First-principles data

According to PBEsol, rock salt strontium telluride has a bulk modulus of 36 GPa. Experiment gives it a bulk modulus of 40 GPa (powder, high-pressure X-ray diffraction). At the PBE+D3 level, rock salt calcium selenide (Fm$\bar{3}$m) ((001)-plane biaxial strain: +2.4%) shows a calculated smallest direct gap of 2.968 eV. In the lab, unstrained CaSe (NaCl structure, Fm-3m) shows a smallest direct gap of 4.9 eV (2 K, at X). According to PET-OMAD-S (machine-learned potential), potassium antimonide (K$_3$Sb) (P6$_3$/mmc) has a mean atomic volume of 41.7 A^3/atom. When it is measured, the volume is 42.02 Å³/atom (diffraction). At the PBEsol level, zinc thioaluminate (ZnAl$_2$S$_4$) (Fd$\bar{3}$m) (remark: without LO-TO splitting) shows a highest phonon wavenumber at q = 0 (without LO–TO splitting) of 444 cm-1. According to r2SCAN+rVV10, ordered In$_{0.5}$Ga$_{0.5}$Sb (P4/mmm) has a mean atomic volume of 25.8 A^3/atom. According to PBEsol, CsCl-type ScAg (P = 2.5 GPa) has an intrinsic resistivity at 300 K of 21.2 micro-ohm cm. According to PBEsol, intermetallic NiIr$_3$ (P4/mmm) has an elastic stiffness coefficient c$_{13}$ of 248.5 GPa, an elastic stiffness coefficient c$_{33}$ of 461.4 GPa, an elastic stiffness coefficient c$_{44}$ of 240.2 GPa, a direction-averaged Drude plasma frequency of 7.538 eV, a Drude plasma frequency for light polarized in the basal plane of 7.834 eV and an unscreened plasma frequency along c of 6.909 eV. According to EAM (force field), intermetallic PtCuAl$_3$ (P3m1) has a bulk modulus of 87 GPa. At the PBEsol level, dolomite CaMgC2O6 (R-3) shows a bulk modulus of 97 GPa. As measured, it has a bulk modulus of 94.8 GPa (Voigt-Reuss-Hill average of ultrasonic constants). According to GFN1-xTB (tight binding), omega-phase titanium (+2.25% [11$\bar{2}$0]/[0001] shear strain) has a strain energy of 0.612 meV/atom and a shear stress τ of 0.460 GPa. According to HSE06@PBE, carbon (C) (Fd$\bar{3}$m) (P = 9 GPa) has a calculated smallest direct gap of 7.005 eV. Experiment gives C (diamond, Fd-3m) at ambient pressure a smallest direct gap of 7.02 eV (single crystal, 295 K, type IIb, optical). At the MACE-MPA-0+D3(BJ) (machine-learned potential) level, titanium dioxide (TiO$_2$) (Pnma) shows a formation enthalpy of -3.15 eV atom⁻¹. When TiO2 (phase not stated) is measured, the formation enthalpy is -944.7 kJ/mol (298 K). According to rSCAN, BeZnS$_2$ (beryllium zinc sulfide) (P3m1) ([0001] axis strained uniaxially by -1%) has an average electron effective mass of 0.47 m₀. According to GW (G0W0 from PBE), hexagonal lithium antimonide has a calculated band-gap energy of 1.14 eV. In the lab, it shows a band gap of 1.0 eV (hexagonal, n-type). According to PBEsol, MoGeSi (I4mm) has an average DOS within approximately ±0.2 eV of the Fermi level of 0.123 states/eV per atom, an isotropic shear modulus μ (Hill approximation) of 168.2 GPa, a VRH-averaged elastic modulus E of 393.5 GPa, an elastic stiffness coefficient c$_{11}$ of 379.8 GPa, an elastic stiffness coefficient c$_{12}$ of 112.1 GPa and an elastic stiffness coefficient c$_{13}$ of 92.67 GPa. According to GW (G0W0 from LDA), fluorite-type strontium chloride (Fm$\bar{3}$m) (biaxially strained by +3% in the (001) plane, cell otherwise fixed) has a calculated smallest direct gap of 7.728 eV. When unstrained SrCl2 (Fm-3m) is measured, the band gap is 7.5 eV (Cl K and L2).